compound	space group	case	functional	remark	result	experiment
radium telluride	#225	-	mTASK	-	calculated band gap 3.85 eV	-
Ga4PAs2Sb	Amm2	neutral P vacancy, 32-atom cell, from the pure elements	PET-OMat-S (machine-learned potential)	-	formation energy 2.93 eV	-
Fe6Ni5Pt	#65	neutral Fe vacancy defect (VFe) (next to 4 Fe, 6 Ni and 2 Pt), 36-atom cell, from the pure elements	r2SCAN meta-GGA	-	formation energy 1.78 eV	-
AcOPZn	#129	Si dopant on a P site (SiP), 1 in 8	r2SCAN+D3(BJ)-ATM	-	substitution energy 2.13 eV	-
BrO2U	#63	free-standing 2D crystal, 2 layers	r2SCAN+D3(BJ)	-	magnetic moment 0.25 μB/atom	-
GaNiZr4	#97	-	OFR2	-	density of states within about 0.2 eV of the Fermi level 1.129 states/eV per atom	-
MgSr2Zn	#160	-	SevenNet-0 (machine-learned potential)	-	elastic constant C44 8.48 GPa; Poisson's ratio (Hill average) 0.334; longitudinal speed of sound in a polycrystal 3.570 km/s; transverse speed of sound in a polycrystal 1.781 km/s; elastic Debye temperature 175.8 K	-
L12 TaCo3	Pm-3m	(311) surface, 6.5 Å film	optB88-vdW	doubtful: it includes the strain energy of another functional's geometry	surface energy 3.25 J/m2	-
C8Si7Sn	#5	-	HSE06 hybrid DFT	-	calculated widest gap near the Fermi level 2.342 eV; calculated gap between filled and empty levels 2.342 eV	-
dilithium peroxide	#187	-	r2SCAN+D3(BJ)	-	calculated widest gap near the Fermi level 2.360 eV; calculated gap between filled and empty levels 2.360 eV	LiO (P63/mmc): optical gap = 3.0 eV (powder, 295 K, UV/Vis diffuse reflectance)
Pb2S2SeSn	#164	-	GGA-PBEsol	-	shear modulus (Hill average) 32.21 GPa; Young's modulus (Hill average) 81.43 GPa; elastic constant C11 98.34 GPa; elastic constant C12 29.58 GPa; elastic constant C13 44.79 GPa; elastic constant C33 82.89 GPa	-
Al3B4O12Tm	#155	-	GGA-PBEsol	-	largest spin moment on one atom 1.825 μB	-
In	Im-3m	Na substituting for In, 1 in 32	MACE-MPA-0 (machine-learned potential)	-	substitution energy -0.36 eV	-
chalcopyrite cadmium tin diphosphide	#122	-	r2SCAN meta-GGA	-	elastic constant C44 43.38 GPa; Poisson's ratio (Hill average) 0.291; longitudinal speed of sound in a polycrystal 4.752 km/s; transverse speed of sound in a polycrystal 2.581 km/s; elastic Debye temperature 291.2 K	Debye temperature = 264 K (chalcopyrite)
GaO2Tl	#46	(010)-oriented surface, 12.0 Å film	HISS	-	calculated smallest direct gap 3.445 eV	-
Ag3Cu2	#99	Pd dopant on a Cu site (PdCu) (site 4 of 4), 1 in 16	r2SCAN+SOC	-	density of states within about 0.4 eV of the Fermi level 0.271 states/eV per atom	-
indium orthotantalate	#109	neutral Ta-on-In antisite defect (TaIn), 24-atom cell	GGA-PBEsol	doubtful: the moment doesn't fit the electron count, so bands are partly filled on this k-mesh	reflectance at 589 nm 11.55 %; refractive index at 589 nm 2.026; extinction coefficient at 589 nm 0.077; refractive index at 193 nm 1.682; extinction coefficient at 193 nm 1.327	-
Sc4SnS3	Cmmm	-	r2SCAN meta-GGA	-	volume 19.6 Å³/atom	-
As2CaRb2Sr	#115	Sb dopant on an As site (SbAs), 1 in 8	AM05	doubtful: it includes the strain energy of another functional's geometry	substitution energy 0.10 eV	-
Pb4S5Sn	#12	neutral S vacancy defect (VS) (site 3 of 3), 30-atom cell, from the pure elements	r2SCAN+rVV10	-	formation energy 2.60 eV	-
CaS8SrY4	#160	neutral S vacancy defect (VS) (next to 1 Sr and 3 Y), 28-atom cell, from the pure elements	r2SCAN meta-GGA	-	formation energy 5.18 eV	-
magnesium metasilicate	#8	-	r2SCAN meta-GGA	-	volume 10.1 Å³/atom	MgSiO3 (Pbca): volume = 10.43 Å³/atom (diffraction)
TiMo3Te8	Pmm2	neutral Mo vacancy (site 3 of 3), 24-atom cell	r2SCAN+rVV10+SOC	-	density of states within about 0.4 eV of the Fermi level 0.401 states/eV per atom	-
Al2CuY	#12	neutral Cu vacancy defect (VCu) (site 1 of 2), 36-atom cell, from the pure elements	r2SCAN+SOC	doubtful: it includes the strain energy of another functional's geometry	formation energy 1.83 eV	-
Ag3Mg4Pd2	#164	(10-10)-oriented surface, 7.8 Å film	HSE06 hybrid DFT	doubtful	density of states within about 0.2 eV of the Fermi level 0.302 states/eV per atom	-
HgMgSe2	#8	(010)-oriented surface, 4.3 Å film	HSE06 hybrid DFT	-	calculated band gap 2.81 eV	-
Ba3PdSr2	#71	In dopant on a Pd site (InPd), 25% In	GGA-PBEsol	-	density of states within about 0.4 eV of the Fermi level 1.206 states/eV per atom	-
Al4Ga3N7	#12	neutral Al vacancy defect (VAl) (site 1 of 2), 42-atom cell, from the pure elements	GGA-PBEsol	doubtful	formation energy 7.14 eV	-
Cd4MgO8Zn3	#156	neutral Zn-on-Cd antisite defect (ZnCd) (site 2 of 4), 48-atom cell, from the pure elements	DFT-LDA	doubtful: it includes the strain energy of another functional's geometry	formation energy -0.93 eV	-
AlAu8Pd2	#12	(100)-oriented surface, 20.7 Å film	HSE06 hybrid DFT	doubtful: it includes the strain energy of another functional's geometry	surface energy 1.21 J/m2	-
scandium sesquioxide	#167	-	PET-OMat-S (machine-learned potential)	-	volume 12.0 Å³/atom	Sc2O3 (Ia-3): volume = 11.89 Å³/atom (296 K, diffraction)
A15 IrMo3	-	Zn dopant on an Ir site (ZnIr), 1 in 8	HSE06 hybrid DFT	-	density of states within about 0.4 eV of the Fermi level 0.824 states/eV per atom	-